Calculated properties

MACE-MPA-0 (machine-learned potential) predicts that ordered Mg₀.₄Zn₀.₆S (Imm2) (uniaxial strain ε = +1% along [010]) has a mean atomic volume of 21 Å3/atom.
DFT-PBEsol gives CrCo₃S₄ (P4̄3m) (+2% isotropic strain within the (001) plane) a mean atomic volume of 16 Å3/atom.
DFT-r2SCAN predicts that CsNaZnS₂ (C2/c) (uniaxial strain ε = -1.5% along [100]) has a mean atomic volume of 26 Å3/atom.
HSE06+D3 gives POCl₃ (Pmn2₁) (under 4.5 GPa pressure) a mean atomic volume of 22 Å3/atom.
rigid-ion Morse (force field) predicts that CF-type CaAl₂O₄ (under 4 GPa pressure) has a mean atomic volume of 9 Å3/atom. Experimentally, CaAl2O4 (P21/c) at ambient pressure has a volume of 12.73 Å³/atom (diffraction).
MACE-MPA-0 (machine-learned potential) gives Ga3Al2N2Sb3 (I-4m2) (remark: doubtful: it relaxed to a cell whose proportions differ from the given one's by over 8%) a mean atomic volume of 20 Å3/atom.
r2SCAN+D3(BJ) gives NaC₉H₇O₇ (P1̄) (uniaxial strain ε = -0.5% along [001]) a mean atomic volume of 10 Å3/atom. Measurements on unstrained NaC9H7O7 (P-1) find a volume of 10.08 Å³/atom (296 K, diffraction).
rVV10 predicts that C10H3Br2Cl2IN2 (P1) (at 2 GPa) has a mean atomic volume of 15 Å3/atom. Measurements on C10H3Br2Cl2IN2 (P1) at ambient pressure find a volume of 16.71 Å³/atom (110 K, diffraction).
DFT-HSE06 predicts that Ba4MgIn3 (R-3m) has a mean atomic volume of 39 Å3/atom.
DFT (LDA) predicts that Hf3PtS7Se (P3m1) has a mean atomic volume of 20 Å3/atom.
DFT-PBEsol gives SO₃ (P6₃22) a mean atomic volume of 8 Å3/atom. In the lab, SO3 (Pna21) shows a volume of 14.49 Å³/atom (diffraction).
DFT-PBEsol predicts that SrPdNiGa₅ (Imm2) has a mean atomic volume of 18 Å3/atom.